wurtzite gallium(III) phosphide / DFT-PBEsol / ρ: 4.16 g/cc / ΔE vs. competing phases: 8 meV atom⁻¹; vs experiment: GaP (zincblende, F-43m): density = 4138 kg/m³ (298 K)
RhSnS (space group Pbca), (001) surface / DFT-r2SCAN / surface energy σ: 1.04 J/m2
SrRhBi2 (space group Immm) / r2SCAN+rVV10 / ρ: 9.33 g/cc / ΔE vs. competing phases: 36 meV atom⁻¹ / cohesive energy: 3.79 eV per atom / total density of states (TDOS) at E_F: 0.48 per eV per atom
copper gold germanide Cu6AuGe (space group P-6m2, hexagonal) / DFT-r2SCAN / magnetization M: 0.00 μB/atom
Ba3ZnON2 (space group P4/mmm, tetragonal) / r2SCAN+rVV10 / bulk modulus B_0: 67 GPa
boron subarsenide (B6As) / DFT-r2SCAN / lowest formation energy of an A_B + B_A antisite defect pair: 3.03 eV
scheelite-type hafnium germanate, chromium substituting for germanium / the study of a defect (r2SCAN, along one configuration coordinate) / defect luminescence FWHM at 300 K: 0.73 eV / defect Huang-Rhys factor S: 17.0
lanthanum cobalt arsenide LaCo2As2 (space group I4/mmm, tetragonal) / DFT-PBEsol / average volume per atom: 16.6 Å³/atom; vs experiment: volume = 17.21 Å³/atom (298 K, diffraction)
barium vanadium oxide Ba5V5O14 (space group Cm, monoclinic) / r2SCAN+rVV10 / ΔE_f: -3.04 eV per atom
In3Te2Se2 (space group P-3m1, trigonal) / r2SCAN+rVV10 / ΔE_f: -0.52 eV per atom
Tl2ZrTe3 (space group C2/m) / r2SCAN+rVV10 / average volume per atom: 32.8 Å³/atom
quaternary Heusler MnCoRhSn / DFT-r2SCAN / ΔE_f: -0.37 eV per atom
lithium yttrium boride LiYB (space group Cmcm, orthorhombic), (010) surface / DFT-r2SCAN / surface energy σ: 0.60 J/m2
ordered Mg0.4Cd0.6Se (space group I-4m2, tetragonal), sodium substituting for magnesium / r2SCAN+rVV10, against HSE06's band edges / acceptor level position above E_v: 0.53 eV / trap depth of the deepest defect level, relative to the nearest band edge: 0.53 eV
nickel zinc silicide Ni27ZnSi26 (space group Pm-3m, cubic) / DFT-r2SCAN / shear modulus of elasticity: 30 GPa / E-modulus: 87 GPa
ordered Sr0.8Ca0.2O(110) surface (space group I4/m, tetragonal) / the study of adsorption in HSE06+D4 (starting from r2SCAN's structures) / ΔE_ads of F (HSE06-D4): 0.004 eV
strontium calcium aluminum oxide SrCaAl4O8 (space group Imm2, orthorhombic) / DFT-r2SCAN / average volume per atom: 12.7 Å³/atom
SnSi29N40 (space group Pm) / DFT-r2SCAN / average volume per atom: 10.6 Å³/atom
CaGe2B2O8 (space group P-1), (110) surface / r2SCAN+rVV10 / surface energy σ: 1.03 J/m2
Tb2CuGe4O12 (space group P-1) / DFT-r2SCAN / shear modulus of elasticity: 43 GPa / E-modulus: 114 GPa
alpha-gallium germanium telluride / r2SCAN+D4 / calculated energy gap: 0.56 eV
Zr-Ta-Al compound Zr4TaAl3 (space group I4/mcm, tetragonal), (211) surface / DFT-PBEsol / WF: 3.50 eV
Rh-Sn compound Rh3Sn4 (space group Pnma, orthorhombic), (201) surface / DFT-r2SCAN / WF: 4.40 eV
Pb7AlTi8O24 (space group Cm) / B3LYP / ρ: 6.38 g/cc / ΔE vs. competing phases: 69 meV atom⁻¹
Hf-Be-In compound Hf2Be2In (space group P4/mbm, tetragonal), (111) surface / DFT-r2SCAN / surface energy σ: 2.21 J/m2
dolomite-type CaSn(BO3)2 / DFT-HSE06 / calculated minimum direct band gap: 6.24 eV / calculated band gap including spin-orbit coupling: 5.88 eV
zirconium tetraiodide (space group P2/c, monoclinic) / DFT-HSE06 / calculated energy gap: 2.58 eV
Ba-Au-Bi compound BaAu2Bi4 (space group P4_2/mnm, tetragonal), (100) surface / r2SCAN+rVV10 / surface energy σ: 0.52 J/m2
Cu2MgSiTe3S (space group Cm, monoclinic) / r2SCAN+rVV10 / bulk modulus B_0: 60 GPa
Cs-K-Au compound Cs2K2Au (space group P4/mmm, tetragonal) / DFT-r2SCAN / shear modulus of elasticity: 3 GPa / E-modulus: 7 GPa
Ti-Pt-Sn compound Ti6PtSn (space group Pm-3, cubic) / DFT-r2SCAN / bulk modulus B_0: 142 GPa
Zr-Cu-Cd compound ZrCuCd (space group Cmcm, orthorhombic) / DFT-r2SCAN / ΔE_f: -0.16 eV per atom